{"compound": "ordered NiGa0.25Al0.75", "space_group": "P4/mmm", "method": "DFT-PBEsol", "volume per atom [Å^3/atom]": 12}
{"compound": "Ba3S2Se", "space_group": "P-3m1", "method": "DFT-r2SCAN", "volume per atom [Å^3/atom]": 34}
{"compound": "NaLaYAg", "space_group": "P4mm", "method": "PET-OMat-S (machine-learned potential)", "volume per atom [Å^3/atom]": 30}
{"compound": "V2In", "space_group": "I4/mmm", "system": "+3% uniaxial strain along [001]", "method": "optB88-vdW", "volume per atom [Å^3/atom]": 16}
{"compound": "HfTaWMo", "space_group": "Pmmm", "method": "DFT-PBEsol", "volume per atom [Å^3/atom]": 17}
{"compound": "TaPd6Sn", "space_group": "P4/mmm", "method": "HISS", "volume per atom [Å^3/atom]": 15}
{"compound": "ordered Mg0.5Hg0.5S", "space_group": "R3m", "method": "DFT-PBEsol", "volume per atom [Å^3/atom]": 24}
{"compound": "PbCdSn2Te4", "space_group": "Pmmm", "method": "DFT-HSE06", "volume per atom [Å^3/atom]": 32}
{"compound": "Nb2TaVC4", "space_group": "R-3m", "method": "DFT-r2SCAN", "volume per atom [Å^3/atom]": 11}
{"compound": "FeCo2AlC", "space_group": "P4/mmm", "system": "+1% biaxial strain in the (100) plane", "method": "DFT-HSE06", "volume per atom [Å^3/atom]": 11}
{"compound": "LiICl2", "space_group": "P63/mmc", "method": "r2SCANh+SOC", "volume per atom [Å^3/atom]": 27}
{"compound": "ZrGeO4", "space_group": "Cmmm", "system": "+1.5% (001) biaxial strain", "method": "DFT-r2SCAN", "volume per atom [Å^3/atom]": 11, "expt.": "unstrained ZrGeO4 (I41/a): volume = 10.41 Å³/atom (diffraction)"}
{"compound": "GdMnCo4", "space_group": "F-43m", "method": "LDA+U", "remark": "not the ground state", "volume per atom [Å^3/atom]": 13}
{"compound": "Nb2ZnCl6", "space_group": "C2/m", "method": "r2SCAN+D3(BJ)", "volume per atom [Å^3/atom]": 21}
{"compound": "TiSiC2", "space_group": "R3m", "system": "+2% biaxial strain in the (0001) plane", "method": "SevenNet-l3i5 (machine-learned potential)", "volume per atom [Å^3/atom]": 12}
{"compound": "NiSn2", "space_group": "Fm-3m", "method": "AM05", "volume per atom [Å^3/atom]": 20}